Calculations on Tl2PuO4 (thallium plutonium oxide) (Pbam, no. 55) with DFT-r2SCAN yield a theoretical density of 9.32 g/cm³, an energy above the lowest-energy combination of other phases of 70 meV/atom and a cohesive energy per atom of 4.57 eV per atom.
Calculations on LaNiSi2 (Cmcm) with DFT (LDA) yield a shear modulus of 75 GPa and a tensile modulus of 188 GPa.
Calculations on Rb2Mg3Mo6O16 (rubidium magnesium molybdenum oxide) (P-3m1, no. 164) with DFT-r2SCAN yield an average surface energy of the equilibrium crystal shape of 0.64 J/m^2, a Wulff area fraction of the main facet family of 64 %, a flatness of the equilibrium crystal habit of 3.63, an elongation of the crystal's equilibrium form of 1 and a ΔEf (5 nm particle) of -2.212 eV per atom.
Calculations on SrBeBiH (strontium beryllium bismuth hydride) (R-3m, no. 166) with DFT-r2SCAN yield a volume per atom of 21 Å3/atom.
With derived from HSE06, and from the study of a defect (r2SCAN, against HSE06's band edges), we obtain for Fe replacing Al (Fe_Al) in CuZnAl2GeSi2BN8 (Pc, no. 7) a depth of the Fe acceptor level from the nearest band edge of 1.76 eV.
Calculations on Ta3Se (tantalum selenide) (P4/nmm, no. 129) with r2SCAN+rVV10 yield a computed bandgap of 0.0 eV.
Calculations on a (110)-oriented surface of Mg-Ni compound Mg3Ni2 (P2_1/m, no. 11) (non-spin-polarized) with DFT-r2SCAN yield an electron work function of 3.5 eV.
With DFT-r2SCAN, we obtain for a (102)-oriented surface of Ni-Pt compound Ni3Pt2 (P-1, no. 2) an electron work function of 5.0 eV.
With DFT-r2SCAN, we obtain for LuMgCu4 (F-43m) a total magnetic moment per atom of 0.0 μB/atom.
With DFT-HSE06, we obtain for Ge3I4Br2 (P-3m1, no. 164) a computed bandgap of 2.1 eV.
With DFT-r2SCAN, we obtain for NbGeSb (I4/mmm, no. 139) a theoretical density of 8.25 g/cm³, an energy above the lowest-energy combination of other phases of 168 meV/atom, a cohesive energy per atom of 4.49 eV per atom and an electronic DOS g(EF) of 0.56 per eV per atom.
With DFT-r2SCAN, we obtain for ScVSi (P4/nmm) (remark: the magnetic order is undecided) a maximum magnetic moment on an individual atom of 0.22 μB, a saturation magnetization of 0.14 T, an absolute value of the spin polarization at EF of 27 % and an energy change from FM to the most stable non-FM ordering of 3 meV per magnetic atom.
Calculations on KZr2O2N (P63/mmc) with DFT-r2SCAN yield an incompressibility of 131 GPa.
With DFT-HSE06, we obtain for K2TiO2(O2) (Cc) an E_form of -2.1 eV per atom.
With the study of a defect (r2SCAN, against HSE06's band edges), we obtain for interstitial H in CdAlSbTe (R3m) a defect formation enthalpy at mid-gap EF under the growth conditions most favourable to the defect of 1.76 eV.
Experimentally, Ca5(PO4)3F (P63/m) has a volume of 12.47 Å³/atom (diffraction). Calculations on Ca5(PO4)3F (P6_3/m, no. 176) with DFT-r2SCAN yield a volume per atom of 12 Å3/atom.